## SnZnCu2S4 [#82], under biaxial strain of -2.4% in the (001) plane
PET-OMat-S (machine-learned potential) results
volume: 20.0 Å3/atom
expt.: unstrained SnZnCu2S4 (I-4): volume 20.02 Å³/atom (293 K, diffraction)

## BiBaAs [#11]
HISS results
volume: 33.6 Å3/atom

## K3HCl2 [P-3m1], +0.75% uniaxial strain along [11-20]
LDA results
volume: 25.6 Å3/atom

## Ga2In3B2As7 [#160]
Hartree-Fock results
volume: 23.4 Å3/atom

## In3Zr [#69]
HSE06 results
volume: 22.3 Å3/atom

## NiAgAl4 [P4/mmm]
PBEsol results
volume: 16.6 Å3/atom

## IrNaTe2 [#194], under biaxial strain of -1.5% in the (0001) plane
PBE0 results
volume: 25.5 Å3/atom

## Zn4Cd2S2TeSe3 [#5]
MACE-MPA-0+D3(BJ) (machine-learned potential) results
volume: 24.5 Å3/atom

## ScMgNO [#123], P = 3 GPa
r2SCAN results
volume: 10.4 Å3/atom

## ScLaO3 [#11]
r2SCAN+rVV10 results
volume: 15.7 Å3/atom
expt.: ScLaO3 (Pnma): volume 13.31 Å³/atom (diffraction)

## Ga5B3N6As2 [#156]
PBEsol results
volume: 11.6 Å3/atom

## Hg5Pt [#65]
HSE06 results
remark: doubtful: it relaxed to a cell whose proportions differ from the given one's by over 8%
volume: 20.9 Å3/atom

## AgSbSe3 [#63]
PET-OMat-S (machine-learned potential) results
volume: 25.5 Å3/atom

## GaSbO4 [#12]
SevenNet-l3i5 (machine-learned potential) results
volume: 12.9 Å3/atom

## AlBN2 [#156], under biaxial strain of +0.5% in the (0001) plane
PET-MAD-S 1.6 (machine-learned potential) results
volume: 8.3 Å3/atom

## TiPdGe [P-62m]
SOGGA results
volume: 15.1 Å3/atom
expt.: volume 15.52 Å³/atom (293 K, diffraction)

## Al2GaInP4 [#38], under biaxial strain of +1% in the (001) plane
PET-OMAD-S (machine-learned potential) results
volume: 21.7 Å3/atom

## CuMoFr2I6 [#225], P = 0.5 GPa
r2SCAN+rVV10 results
remark: not the ground state
volume: 36.5 Å3/atom

## Al2ScCNO [#166]
HSE06 results
volume: 11.1 Å3/atom

## GaZn3Ti2 [#25]
BLYP results
volume: 15.8 Å3/atom

## ordered Sn0.5Ge0.25Si0.25 [#122]
HSE06 results
volume: 27.9 Å3/atom

## PtTa [#51]
r2SCAN+SOC results
volume: 16.2 Å3/atom

## CoTi2P [#38]
PBEsol results
volume: 13.4 Å3/atom

## CuPtNb2 [#12]
HISS results
volume: 15.4 Å3/atom